First-principles data

CsLi3S2 (space group P-3m1, trigonal)
functional: PET-OMAD-S (machine-learned potential)
Hill-averaged shear modulus GH: 3.75 GPa
polycrystalline Young's modulus (Hill): 9.85 GPa
elastic stiffness coefficient c11: 15.43 GPa
elastic stiffness coefficient c12: 8.60 GPa
elastic stiffness coefficient c13: 6.97 GPa
elastic stiffness coefficient c33: 8.57 GPa

BAs (space group P-6m2, hexagonal)
functional: GFN1-xTB (tight binding)
Hill-averaged shear modulus GH: 36.83 GPa
polycrystalline Young's modulus (Hill): 94.74 GPa
elastic stiffness coefficient c11: 397.2 GPa
elastic stiffness coefficient c12: 152.9 GPa
elastic stiffness coefficient c13: -0.14 GPa
experiment: BAs (cubic, F-43m): Young's modulus = 388 GPa (single crystal); BAs (zinc blende, F-43m): shear modulus = 128 GPa (single crystal, from measured elastic constants)

Ba2SrTi3O9 (space group Cm, monoclinic)
functional: rigid-ion Morse (force field)
remark: doubtful
Hill-averaged shear modulus GH: 89.23 GPa
polycrystalline Young's modulus (Hill): 226.7 GPa
Poisson's ratio from the Hill-averaged bulk and shear moduli: 0.270
longitudinal sound velocity vl (polycrystalline): 7.038 km/s
transverse acoustic velocity vT in polycrystalline form: 3.949 km/s
Debye temperature from elastic constants: 562.7 K

face-centered cubic Li
functional: PET-MAD-S 1.6 (machine-learned potential)
Hill-averaged shear modulus GH: 8.48 GPa
polycrystalline Young's modulus (Hill): 21.15 GPa
energy per atom referenced to the R-3m structure: -4.41 meV atom⁻¹
Poisson's ratio from the Hill-averaged bulk and shear moduli: 0.246
experiment: Li (Im-3m): Young's modulus = 10.7 GPa (298 K, Hill average of elastic constants measured by nanoindentation); Li (bcc, Im-3m): Poisson's ratio = 0.362 (298 K, annealed); Li (β (bcc, A2), Im-3m): shear modulus = 4.2 GPa

SbPbBiO6 (space group P312, trigonal)
functional: MACE-MPA-0 (machine-learned potential)
Hill-averaged shear modulus GH: 36.86 GPa
polycrystalline Young's modulus (Hill): 95.83 GPa
elastic stiffness coefficient c11: 183.7 GPa
elastic stiffness coefficient c12: 96.93 GPa
elastic stiffness coefficient c13: 45.91 GPa
elastic stiffness coefficient c33: 75.73 GPa

L12 TaIr3
functional: PET-MAD-S 1.6 (machine-learned potential)
Hill-averaged shear modulus GH: 208.9 GPa
polycrystalline Young's modulus (Hill): 499.3 GPa
elastic stiffness coefficient c11: 498.2 GPa
elastic stiffness coefficient c12: 160.4 GPa
elastic stiffness coefficient c44: 240.7 GPa
Poisson's ratio from the Hill-averaged bulk and shear moduli: 0.195

TiTaMo2 (space group Fm-3m)
functional: EAM (force field)
Hill-averaged shear modulus GH: 86.34 GPa
polycrystalline Young's modulus (Hill): 227.1 GPa
elastic stiffness coefficient c11: 296.0 GPa
elastic stiffness coefficient c12: 158.7 GPa
elastic stiffness coefficient c44: 100.6 GPa
Poisson's ratio from the Hill-averaged bulk and shear moduli: 0.315

Sc2GaAlSe6 (space group Cm, monoclinic)
functional: SevenNet-l3i5+D3(BJ) (machine-learned potential)
Hill-averaged shear modulus GH: 19.71 GPa
polycrystalline Young's modulus (Hill): 52.48 GPa
Poisson's ratio from the Hill-averaged bulk and shear moduli: 0.331
longitudinal sound velocity vl (polycrystalline): 4.018 km/s
transverse acoustic velocity vT in polycrystalline form: 2.020 km/s
Debye temperature from elastic constants: 238.2 K

Sr2ZrTiO6 (space group P4/mmm, tetragonal)
functional: r2SCAN+rVV10
Hill-averaged shear modulus GH: 110.0 GPa
polycrystalline Young's modulus (Hill): 274.3 GPa
elastic stiffness coefficient c11: 325.3 GPa
elastic stiffness coefficient c12: 127.8 GPa
elastic stiffness coefficient c13: 91.77 GPa

Pb2CdI6 (space group P3m1, trigonal)
functional: SevenNet-l3i5+D3(BJ) (machine-learned potential)
Hill-averaged shear modulus GH: 5.42 GPa
polycrystalline Young's modulus (Hill): 14.35 GPa
elastic stiffness coefficient c11: 25.51 GPa
elastic stiffness coefficient c12: 12.89 GPa
elastic stiffness coefficient c13: 7.83 GPa
elastic stiffness coefficient c33: 18.21 GPa

vacancy-ordered double perovskite Cs2WCl6 (space group Fm-3m, cubic)
functional: SevenNet-l3i5 (machine-learned potential)
Hill-averaged shear modulus GH: 3.34 GPa
polycrystalline Young's modulus (Hill): 8.99 GPa
elastic stiffness coefficient c11: 12.55 GPa
elastic stiffness coefficient c12: 8.22 GPa
elastic stiffness coefficient c44: 4.48 GPa
Poisson's ratio from the Hill-averaged bulk and shear moduli: 0.345

Pb2CGe (space group P3m1)
functional: MACE-MPA-0 (machine-learned potential)
Hill-averaged shear modulus GH: 17.91 GPa
polycrystalline Young's modulus (Hill): 47.96 GPa
elastic stiffness coefficient c11: 70.57 GPa
elastic stiffness coefficient c12: 36.27 GPa
elastic stiffness coefficient c13: 38.41 GPa
elastic stiffness coefficient c33: 80.10 GPa

GaPO4 (space group I-4, tetragonal)
functional: DFT-PBE
Hill-averaged shear modulus GH: 19.85 GPa
polycrystalline Young's modulus (Hill): 47.63 GPa
elastic stiffness coefficient c11: 58.70 GPa
elastic stiffness coefficient c12: -7.74 GPa
elastic stiffness coefficient c13: 22.59 GPa

hexagonal CdSe
functional: r2SCAN+SOC
Hill-averaged shear modulus GH: 14.91 GPa
polycrystalline Young's modulus (Hill): 40.78 GPa
elastic stiffness coefficient c11: 72.36 GPa
elastic stiffness coefficient c12: 44.04 GPa
elastic stiffness coefficient c13: 37.16 GPa
elastic stiffness coefficient c33: 81.64 GPa
experiment: shear modulus = 15.3 GPa, Young's modulus = 42 GPa, C11 = 74 GPa (hexagonal, class 6mm), C12 = 45.2 GPa, C13 = 39.3 GPa (at room temperature, on a single crystal), C33 = 83.6 GPa (hexagonal, single crystal, constant electric field)

MgZnO2 (space group Cm)
functional: PET-MAD-S 1.6 (machine-learned potential)
Hill-averaged shear modulus GH: 45.13 GPa
polycrystalline Young's modulus (Hill): 121.5 GPa

YBO3 (space group Pm-3m, cubic)
functional: MACE-MPA-0 (machine-learned potential)
Hill-averaged shear modulus GH: 146.8 GPa
polycrystalline Young's modulus (Hill): 364.6 GPa
elastic stiffness coefficient c11: 322.9 GPa
elastic stiffness coefficient c12: 191.5 GPa
elastic stiffness coefficient c44: 249.3 GPa
Poisson's ratio from the Hill-averaged bulk and shear moduli: 0.242